Relaxed structures from a DFT study of vanadium (V, which isn't a vacancy) on Al's site in AlAs (F-43m)

They can include metastable forms and reference structures, such as a clean host or a free molecule. Learned potentials proposed many of the starting structures, and made any amorphous part.

A periodic cell (Al26As27V, net moment 2 μB), relaxed in HSE06:
54
Lattice="-8.5181 0 8.5181 0 8.5181 8.5181 -8.5181 8.5181 0" pbc="T T T"
Al -5.668 5.668 0.006
Al -0.002 2.843 2.841
Al -2.844 5.677 2.842
Al -2.852 0.023 2.851
Al -8.516 5.668 2.851
As -4.259 4.256 4.261
As -7.09 7.103 4.252
As -9.929 9.941 4.268
Al -5.669 0.023 5.667
Al -8.523 2.841 5.681
Al -11.352 5.674 5.683
Al -5.676 5.677 5.676
Al -0.007 5.67 5.668
Al -8.512 8.51 5.68
Al -5.682 11.348 5.681
Al -11.357 11.353 5.68
As -7.096 4.263 7.093
As -9.935 7.099 7.101
As -4.253 7.104 7.087
As -12.77 9.941 7.108
As -7.1 9.934 7.102
As -9.937 12.775 7.099
Al -11.357 2.842 8.517
Al -5.678 2.843 8.517
Al -8.518 5.671 8.517
Al -2.851 5.668 8.512
Al -11.357 8.511 8.524
Al -5.678 8.509 8.513
Al -8.519 11.35 8.519
V -8.513 16.981 8.525
As -9.942 4.265 9.941
As -12.784 7.106 9.948
As -7.103 7.098 9.935
As -9.935 9.933 9.937
As -4.268 9.944 9.927
As -15.618 9.952 9.937
As -12.778 12.773 9.944
As -7.101 12.775 9.938
As -9.974 15.599 9.97
Al -5.684 5.677 11.355
Al -14.194 8.539 11.362
Al -8.523 8.51 11.359
Al -11.354 11.348 11.356
Al -5.679 11.355 11.357
As -9.95 7.104 12.782
As -12.776 9.95 12.778
As -7.11 9.946 12.77
As -15.614 12.774 12.778
As -9.942 12.772 12.778
As -12.776 15.616 12.779
Al -11.358 8.539 14.196
As -9.933 9.946 15.625
As -12.778 12.773 15.612
As -15.584 15.599 15.584
